formula	symmetry	case	functional	remark	average volume per atom [Å³ per atom]	experiment
Ga4As3Sb	R3m	-2.4% biaxial strain in the (0001) plane	GGA-PBEsol	-	23.3	-
BaSnO2	P4mm	-1.5% equibiaxial strain in (001)	DFT-LDA	doubtful: it relaxed to a cell whose proportions differ from the given one's by over 8%	17.3	-
rock-salt PbTe	Fm-3m	+1% uniaxial strain along [001]	revPBE	-	36.5	unstrained PbTe (Fm-3m): volume = 33.73 Å³/atom (diffraction)
HfTi3O8	Cmmm	-	CHGNet 0.3.0 (machine-learned potential)	-	11.2	-
In3AlP2Sb2	R3m	+1% axial strain in the [11-20] direction	r²SCAN	-	28.9	-
Li3VO4	Pnma	+3% axial strain in the [001] direction	r²SCAN	-	10.9	unstrained Li3VO4 (Pmn21): volume = 10.65 Å³/atom (diffraction)
Ge7Si	P3m1	-	PET-OMat-S (machine-learned potential)	-	23.4	-
Y2Si2O5Se2	I4/mmm	at p = 4 GPa	PET-OMat-S+D3(BJ) (machine-learned potential)	-	13.4	-
SnSi7	P3m1	+2% equibiaxial strain in (0001)	GFN1-xTB (tight binding)	-	23.7	-
SnSiC2	P-3m1	-	rev-vdW-DF2	-	13.7	-
KLiTe2	P63/mmc	at p = 1 GPa	PBE+D4	-	32.1	-
CuInCr2Se6	R3	-	GGA-PBEsol	-	19.9	-
chalcopyrite CuGaS2	I-42d	starting from the monoclinic Cc structure	GGA-PBE	-	19.2	volume = 18.72 Å³/atom (diffraction)
InGaAlSb3	Imm2	-	PET-OMAD-S (machine-learned potential)	-	30.7	-
rock-salt YSb	Fm-3m	-	LAK	-	31.1	volume = 29.28 Å³/atom (diffraction)
In4Se3S	P-6m2	-	PBE+D3(BJ)	-	28.2	-
SrSnS2	P21/c	-	DFT-LDA	-	24.6	-
Ge3SiO8	P2/m	at p = 10 GPa	r²SCAN	-	8.6	-
Ga6AlP7	R3m	+2% axial strain in the [11-20] direction	GFN1-xTB (tight binding)	-	22.6	-
rock-salt LiCl	-	-	PET-OMat-S (machine-learned potential)	-	17.0	volume = 17.00 Å³/atom (diffraction)
α-quartz SiO2	P3121	+2.25% equibiaxial strain in (0001)	Tersoff (force field)	-	14.0	unstrained SiO2 (P3121): volume = 12.56 Å³/atom (diffraction)
ScYAl2O6	R32	-	GGA-PBE	-	10.0	-
CuHFCl	R3m	+1% equibiaxial strain in (0001)	PBE+D3(BJ)	-	17.7	-
In8P3As5	Pm	-1% equibiaxial strain in (001)	r²SCAN	-	27.0	-